1. NbWS3Se (No. 156), (0001) plane strained biaxially by +2.4%: rev-vdW-DF2 calculated bandgap energy 0.0 eV
2. Li3Co4O4F3 (No. 139), (001) plane strained biaxially by +1%: DFT-PBE calculated bandgap energy 0.0 eV
3. LaTiO2S (No. 123): rSCAN calculated bandgap energy 0.0 eV
4. ordered Sn0.5Si0.5O2 (No. 113): DFT (LDA) calculated bandgap energy 2.4 eV
5. CoPt2Ni (No. 8): LDA (VWN) calculated bandgap energy 0.0 eV
6. ferroelectric lithium metatantalate (No. 161): DFT-PBEsol calculated bandgap energy 3.8 eV; vs observed: band gap = 4.8 eV
7. Mg3S2Se (No. 156): HSEsol calculated bandgap energy 3.8 eV
8. ordered Sn0.1Ge0.9 (No. 44): MS2 (remark: doubtful: so small a gap may close between the k-points) calculated bandgap energy 0.1 eV; vs observed: Sn0.1Ge0.9 (alloy, Fd-3m): smallest direct gap = 0.53 eV (film, 59 nm, 82 K, photovoltage spectroscopy)
9. MgMnSc4Se8 (No. 216): DFT-PBEsol calculated bandgap energy 0.5 eV
10. ordered Cd0.2Zn0.8S (No. 160): r2SCAN+rVV10 calculated bandgap energy 2.1 eV; vs observed: Cd0.2Zn0.8S (alloy, F-43m): band gap = 3.25 eV (film, 190 nm, optical absorption)
11. cubic CsPbBr3 (Pm-3m), -1% biaxial strain in the (111) plane: SCAN calculated bandgap energy 1.8 eV
12. ordered In0.5Al0.5N (No. 122): HSE06@PBE calculated bandgap energy 2.5 eV; vs observed: In0.5Al0.5N (alloy, wurtzite, P63mc): optical gap = 2.56 eV (film, sputtered on sapphire, degenerate n-type 10^20-10^21 cm-3, Burstein-Moss shifted)
13. Na6Cl5Br (No. 65), (010) plane strained biaxially by -1.5%: PBE0@PBE calculated bandgap energy 6.9 eV
14. beta-cristobalite silicon(IV) oxide (No. 122), (001) plane strained biaxially by +0.5%: GW (G0W0 from PBE) calculated bandgap energy 8.8 eV; vs observed: unstrained SiO2 (phase not stated): band gap = 8.8 eV
15. PtNiGe (No. 119), (001) plane strained biaxially by -1.5%: DFT-PBE calculated bandgap energy 0.0 eV
16. ZnPd5Br2, 2D slab: WC calculated bandgap energy 0.0 eV